DFT results

formula, symmetry, system, theory, remark, result, experiment
Li2Eu2Hg, P4/mbm, -, PBE+U, -, largest on-site spin moment 6.860 Bohr magnetons, -
In₃N₄Y, "Pm3̄m, No. 221", -, r2SCAN, -, modulus of rigidity (Hill average) 108.9 GPa; Hill-averaged Young's modulus 270.5 GPa; C11 293.1 GPa; C12 116.0 GPa; C44 125.0 GPa, -
S₇SeW₄, "R3m, No. 160", -0.5% biaxial strain in the (0001) plane, PBE+D3(BJ), -, strain perpendicular to the (0001) plane 0.260 %, -
AuCl₆CuRe, "R3, No. 146", -, rev-vdW-DF2, -, formation energy -0.52 eV atom⁻¹, -
GeNi₂Si, "P2₁/m, No. 11", -2.4% uniaxial strain along [100], PBE, -, mean density of states in a window of roughly ±0.2 eV centred on EF 0.289 states/eV per atom, -
Al₂AsSb, "R3m, No. 160", -, PBE, without LO-TO splitting, highest Γ-point phonon frequency 346 1/cm, -
ZrSnS4, -, sheet, rVV10, -, electron affinity χ 6.43 eV, -
GeSSe, P3m1, -, optB88-vdW, -, formation energy -0.20 eV atom⁻¹, -
TiCo, P4/mmm, at 9 GPa, PBEsol, doubtful, magnetic moment per atom 0.21 Bohr magnetons per atom, -
Al₂CuNi, "P4/mmm, No. 123", +1% biaxial strain in the (100) plane, PBE, -, mean density of states in a window of roughly ±0.2 eV centred on EF 0.229 states/eV per atom; average Fermi velocity 9.180 10⁵ m/s; E_strained − E_unstrained 1.395 meV per atom; direction-averaged in-plane stress σip (positive for tension) 1.809 GPa, -
GeSi₃, "R3, No. 146", -, PBEsol, -, theoretical Eg^dir 0.689 eV, -
AlIn₃N₆Sc₂, "P31m, No. 157", -, LDA, -, volume per atom 13.7 Å³ per atom, -
Ce₃HfO₈, "P4/mmm, No. 123", at 4.5 GPa, LAK, doubtful, orientationally averaged effective hole mass (harmonic average) 1.500 m_0, -
In3GaSe3S, P3m1, +1.2% biaxial strain in the (0001) plane, PBE+D3(BJ), -, strain perpendicular to the (0001) plane -0.928 %, -
Ba₂NbO₆Ti, "P4/mmm, No. 123", on the lattice of Pb2TiNbO6, PBEsol, -, mean density of states in a window of roughly ±0.2 eV centred on EF 0.194 states/eV per atom, -
SnCdSSe, -, "sheet, on the lattice of SnGeSSe", LDA, -, thickness between the outermost atoms 2.769 angstrom, -
AuCl₂Na, "P4/mmm, No. 123", on the lattice of NaAgCl2, TPSS, doubtful, mean density of states in a window of roughly ±0.2 eV centred on EF 0.138 states/eV per atom, -
HfNbO₈Zr₂, "Pmm2, No. 25", +1.2% biaxial strain in the (001) plane, PBE, -, d_max from O to its first coordination shell 2.088 angstrom; strain perpendicular to the (001) plane -0.517 %, -
Al₂N₇Sc₅, "R3̄m, No. 166", -, PBE, -, volume per atom 10.7 Å³ per atom, -
C₆GeSi₅, "P3m1, No. 156", -, MACE-MPA-0 (machine-learned potential), -, volume per atom 10.8 Å³ per atom, -
C₅TiW₃Zr, "R3m, No. 160", -, PBEsol, -, volume per atom 10.6 Å³ per atom, -
Cu5S4Se, R3m, -, PET-OMat-S (machine-learned potential), without LO-TO splitting, highest Γ-point phonon frequency 316 1/cm, -
C54 niobium disilicide, -, -, PBE, -, mean density of states in a window of roughly ±0.2 eV centred on EF 0.323 states/eV per atom, -
In4P3Sb, R3m, -, PET-OMAD-S (machine-learned potential), -, bulk modulus B 56 GPa, -
CdO₄Pb₃, "P4mm, No. 99", on the lattice of CdSn3O4, PBE+D3(BJ), doubtful, conduction-band effective mass 1.37 m_0, -
Ba₄O₁₂SnZr₃, "P4/mmm, No. 123", -1% biaxial strain in the (001) plane, PBEsol, -, lowest zone-center optical phonon frequency (negative if imaginary) 61.47 1/cm, -
TiCr2NbO8, Cmmm, at 4 GPa, SevenNet-l3i5 (machine-learned potential), -, volume per atom 10.7 Å³ per atom, -
TiS₂ (titanium disulphide), "P3̄m1, No. 164", +1.5% biaxial strain in the (0001) plane, PBE+D3(BJ), -, a-axis length 3.407 angstrom; c 5.479 angstrom; D_calc 3.376 g/cm³; mean nearest-neighbor separation 2.420 angstrom; shortest center-to-vertex distance in the S coordination polyhedron 2.420 angstrom; d_max from S to its first coordination shell 2.420 angstrom, "unstrained TiS2 (C6, P-3m1): a = 3.407, c = 5.695 Å (298 K, Ti1+xS2, x near 0); unstrained TiS2 (P-3m1): density = 3.22 g/cm³ (293 K)"
β-diantimony tritelluride, -, -, PBE+D3, -, volume per atom 33.1 Å³ per atom, Sb2Te3 (R-3m): volume = 31.24 Å³/atom (diffraction)
SnGeSi8C10, Pm, +1.8% shear strain between [001] and [010], PET-MAD-S 1.6+D3(BJ) (machine-learned potential), -, E_strained − E_unstrained 1.460 meV per atom; τ 2.392 GPa, -
KLaTe2, R-3m, -1% uniaxial strain along [1-100], PBEsol, -, lowest zone-center optical phonon frequency (negative if imaginary) 88.33 1/cm, -
IrO₃V, "R3c, No. 161", -, SevenNet-0 (machine-learned potential), not the ground state, bulk modulus B 212 GPa, -